Calculated properties

## CaPdSn in P21/c
HSE12s results
cell volume per atom: 24 Å³/atom

## MgIn in C2/m
MS0 results
cell volume per atom: 23 Å³/atom
experimental value: MgIn (P4/mmm): volume 23.03 Å³/atom (diffraction)

## CoPtNi2Si5 in Imm2, (001)-plane biaxial strain: +1.5%
r²SCAN results
density of states N(E) averaged over approximately E_F ± 0.2 eV: 0.371 states/eV per atom
elastic strain energy: 3.114 meV atom⁻¹
mean in-plane stress (negative in compression): 2.559 GPa

## Ag2Cu4Pd3Sn3 in P3m1
GGA-PBEsol results
cell volume per atom: 16 Å³/atom

## YSc5SiSe3S2 in Cm
r²SCAN results
E_form: -1.8 eV atom⁻¹

## Cu2CoSn in R3m, at 2.5 GPa
HSE results
magnetic moment: 0.4 μB per atom

## AlGa in R-3m, -1.5% biaxial strain in the (0001) plane, other dimensions held
OFR2 results
density of states N(E) averaged over approximately E_F ± 0.2 eV: 0.384 states/eV per atom
⟨v_F⟩: 14.19 10⁵ m/s
elastic strain energy: 5.810 meV atom⁻¹
mean in-plane stress (negative in compression): -2.991 GPa

## CrNi6Sb in P4/mmm, [110] axis strained uniaxially by -0.8%
r²SCAN results
calculated energy band gap: 0.0 eV

## AlYMg2 in Fm-3m
PET-OMAD-S (machine-learned potential) results
bulk modulus B_0: 47 GPa

## ordered TiMo0.5W0.5Ag3Al3 in Fmmm, [010] axis strained uniaxially by -2.4%
GGA-PBEsol results
longest center-to-vertex distance in the Al coordination polyhedron: 2.899 Å
mean transverse strain ε_trans: 0.862 %

## C14H12N2S4 in P-1
SCAN+rVV10 results
cell volume per atom: 11 Å³/atom

## V2Cu3Ni3 in Pmmm, [010] axis strained uniaxially by +3.6%
PBEsol+SOC results
magnetic moment: 0.6 μB per atom